Calculated properties

- rhenium ditelluride (space group P63/mmc, No. 194): MACE-MPA-0 (machine-learned potential) (remark: doubtful: it includes the strain energy of another functional's geometry) formation energy per atom 0.2 eV per atom
- Co2Ni2SiGe (space group P3m1, No. 156): PBEsol formation energy per atom -0.4 eV per atom
- HfSnSi2O8 (space group P3, No. 143): r2SCAN (remark: doubtful: it includes the strain energy of another functional's geometry) formation energy per atom -2.7 eV per atom
- TaNbO5 (space group P1, No. 1), P1 order with 67% unlike pairs: PBE formation energy per atom -2.8 eV per atom
- TiTaNbC3 (space group P-3m1), P-3m1 order with 33% unlike pairs: WC (remark: doubtful: it includes the strain energy of another functional's geometry) formation energy per atom -0.8 eV per atom
- CaZn2Ge2 (space group P4/nmm): PBE formation energy per atom -0.3 eV per atom
- LaIr5 (space group P6/mmm, No. 191): r²SCAN+SOC formation energy per atom -0.3 eV per atom
- zirconium germanate (space group P4/nbm, No. 125): PBEsol formation energy per atom -2.7 eV per atom
- cubic calcium titanate, started as Cmmm: TPSS (remark: doubtful: it includes the strain energy of another functional's geometry) formation energy per atom -3.2 eV per atom [experiment: CaTiO3 (β): formation enthalpy -3.4423 eV/atom (298 K)]
- LaYO3 (space group P3m1): revPBE formation energy per atom -3.3 eV per atom
- lanthanum lutetium oxide (space group R-3c, No. 167): r2SCAN formation energy per atom -3.7 eV per atom
- lithium indium telluride (space group P3m1, No. 156): MACE-MPA-0 (machine-learned potential) formation energy per atom -0.6 eV per atom
- In2GaSb3 (space group P3m1, No. 156): SevenNet-l3i5 (machine-learned potential) formation energy per atom -0.1 eV per atom
- ordered In0.5Al0.5Sb (space group F-43m, No. 216): MACE-MPA-0+D3(BJ) (machine-learned potential) formation energy per atom 0.0 eV per atom
- ordered In1.5Ga0.5S3 (space group R3, No. 146): MACE-MPA-0 (machine-learned potential) formation energy per atom -0.5 eV per atom
- MgGeSi2P4 (space group I-4, No. 82): PBE formation energy per atom -0.2 eV per atom
- Ge2SeTe (space group R-3m): PBEsol formation energy per atom -0.2 eV per atom
- cubic cadmium sulfide (space group F-43m, No. 216): LDA (remark: doubtful: it includes the strain energy of another functional's geometry) formation energy per atom -0.7 eV per atom [experiment: formation enthalpy -148 kJ/mol (give or take 0.022, at 298 K, by oxide melt solution calorimetry)]
- MgCoO2 (space group P3m1, No. 156): PBE (remark: not the ground state) formation energy per atom -1.6 eV per atom
- Cu4PtNi2Al (space group R-3m): PBEsol formation energy per atom -0.1 eV per atom
- Hf2Nb3CN4 (space group Cm, No. 8): optB88-vdW (remark: doubtful: it includes the strain energy of another functional's geometry) formation energy per atom -1.5 eV per atom
- Hf2GeSiO8 (space group Pm): PBE (remark: doubtful: it includes the strain energy of another functional's geometry) formation energy per atom -2.7 eV per atom
- InB4N4P (space group R3m, No. 160): LDA formation energy per atom -0.7 eV per atom
- MnCoGa2 (space group Fm-3m, No. 225): LDA formation energy per atom -0.2 eV per atom
- Ag3AuCu2Sn2 (space group Amm2, No. 38): PBEsol formation energy per atom 0.0 eV per atom
- tetragonal PbTiO3 (space group P4mm): SevenNet-l3i5+D3(BJ) (machine-learned potential) formation energy per atom -2.4 eV per atom [experiment: formation enthalpy -286.5 kcal/mol (distorted CaTiO3 type, 298 K)]
- TiTa5Al2C4 (space group P3m1): PET-MAD-S 1.6 (machine-learned potential) formation energy per atom -0.7 eV per atom
- Au3Ag3Sn2 (space group Pmm2, No. 25): PBEsol formation energy per atom -0.1 eV per atom
- HfZr2TiO8 (space group Amm2): vdW-DF formation energy per atom -3.5 eV per atom
- ordered Sn0.0625Si0.25Ge0.6875 (space group Pm, No. 6): PBE (remark: doubtful: it includes the strain energy of another functional's geometry) formation energy per atom 0.1 eV per atom
- Ba2CoP2O8 (space group C2/m, No. 12): PBE+U formation energy per atom -3.0 eV per atom
- InGaAsSb (space group I-4m2): PBEsol formation energy per atom -0.1 eV per atom